Calculated properties

At the SevenNet-0+D3(BJ) (machine-learned potential) level, cubic Al3YN4 in Pm-3m, #221 shows a volume per atom of 10.6 Å^3/atom.
At the SevenNet-0 (machine-learned potential) level, GeSi3 in Imm2 (+0.5% biaxial strain in the (010) plane) shows a volume per atom of 21.4 Å^3/atom.
According to DFT-LDA, hexagonal W3NbS8 in P-6m2, #187 (-2% biaxial strain in the (0001) plane) has a volume per atom of 16.6 Å^3/atom.
At the DFT (PBE) level, NbTi3Si2Ge2 in Pmmm (-1.5% uniaxial strain along [001]) shows a volume per atom of 15.7 Å^3/atom.
According to DFT (PBEsol), HfTi5C3N3 in Cm (+1.2% biaxial strain in the (100) plane) has a volume per atom of 10.2 Å^3/atom.
According to PBEsol+D3(BJ), orthorhombic LiC in Immm, #71 (+3% biaxial strain in the (010) plane) has a volume per atom of 11.5 Å^3/atom. As measured, unstrained LiC (Immm) has a volume of 11.99 Å³/atom (diffraction).
According to DFT (PBE), hexagonal CuBa2S3 in P-6, #174 (at 6 GPa) has a volume per atom of 30.4 Å^3/atom.
At the DFT (PBEsol) level, K2PtH4 in I4/mmm shows a volume per atom of 17.8 Å^3/atom.
At the PBE+D3(BJ) level, monoclinic NiPS3 (nickel phosphorus trisulfide) in C2/m, #12 (+1% biaxial strain in the (001) plane) shows a volume per atom of 17.9 Å^3/atom.
According to DFT (PBEsol), fcc Fe in Fm-3m (remark: not the ground state; doubtful) has a volume per atom of 9.9 Å^3/atom. Experimentally, Fe (Fm-3m) has a volume of 11.58 Å³/atom (diffraction).
According to optB88-vdW, trigonal CuAuCo in P3m1, #156 has a volume per atom of 14.1 Å^3/atom.
At the SevenNet-l3i5 (machine-learned potential) level, monoclinic ordered Sn0.25Si0.25Ge0.5 in Pm, #6 shows a volume per atom of 25.2 Å^3/atom.
At the rigid-ion Morse (force field) level, monoclinic ZnSiO3 (zinc metasilicate) in C2/m, #12 (remark: doubtful: it relaxed to a cell whose proportions differ from the given one's by over 8%) shows a volume per atom of 10.8 Å^3/atom. As measured, ZnSiO3 (C2/c) has a volume of 11.05 Å³/atom (diffraction).
According to r2SCAN meta-GGA, delta-titanium hydride has a volume per atom of 7.1 Å^3/atom. Experiment gives TiH2 (Fm-3m) a volume of 7.25 Å³/atom (diffraction).
At the DFT (PBEsol) level, orthorhombic Ti2Zr3HfN6 in Amm2, #38 (+1.5% biaxial strain in the (001) plane) shows a volume per atom of 11.3 Å^3/atom.
According to MACE-MPA-0 (machine-learned potential), tetragonal ZnNa2 in I4/mcm, #140 (remark: doubtful: it relaxed to a cell whose proportions differ from the given one's by over 8%) has a volume per atom of 27.2 Å^3/atom.